Calculated properties

CuCd2GaTe2S2 [C2, #5] by DFT-PBEsol => atomic volume 25.5 Å³/atom
ZrPtGe [P6_3mc, #186] by DFT-PBEsol => atomic volume 17.5 Å³/atom [experimental value: ZrPtGe (Pnma): volume = 16.91 Å³/atom (295 K, diffraction)]
Mg4HfZrFe2Rh8 [I4/mmm] by DFT-PBEsol => atomic volume 14.8 Å³/atom
Mo2CrRuN4 [P3m1] by r2SCAN+rVV10 => atomic volume 9.4 Å³/atom
Ca2HgO3 [Immm, #71] by DFT (LDA) => atomic volume 13.2 Å³/atom
Mg3Te2Se [Immm] by MS-B86bl => atomic volume 24.7 Å³/atom
SrVO3 [P2_1/m, #11] by DFT-HSE06 => atomic volume 15.2 Å³/atom [experimental value: SrVO3 (Pm-3m): volume = 11.33 Å³/atom (diffraction)]
ordered Ge1.5Si1.5C [Pm, #6] by DFT-PBEsol => atomic volume 16.1 Å³/atom
Ta3Mo [I4/mmm, #139] by PET-OMAD-S (machine-learned potential) => atomic volume 17.0 Å³/atom
ordered CdI0.25Br1.75 [Pm, #6] by HSE06+D3 => atomic volume 31.0 Å³/atom
Sn3S4Te2 [C2/m] by optB88-vdW => atomic volume 27.5 Å³/atom
SnGeSb4Te8 [Pm] by SevenNet-l3i5+D3(BJ) (machine-learned potential) => atomic volume 30.9 Å³/atom
Ce2In [P6_3/mmc, #194] by SevenNet-l3i5 (machine-learned potential) => atomic volume 29.4 Å³/atom
BaYCuSe3 [P2_1/m, #11] by DFT-PBEsol => atomic volume 26.0 Å³/atom
Ag2S [P2_12_12_1, #19] by PET-OMAD-S (machine-learned potential) => atomic volume 17.4 Å³/atom [experimental value: Ag2S (P21/c): volume = 18.93 Å³/atom (diffraction)]
Ti2VSi3 [Amm2, #38] by DFT-PBEsol => atomic volume 13.6 Å³/atom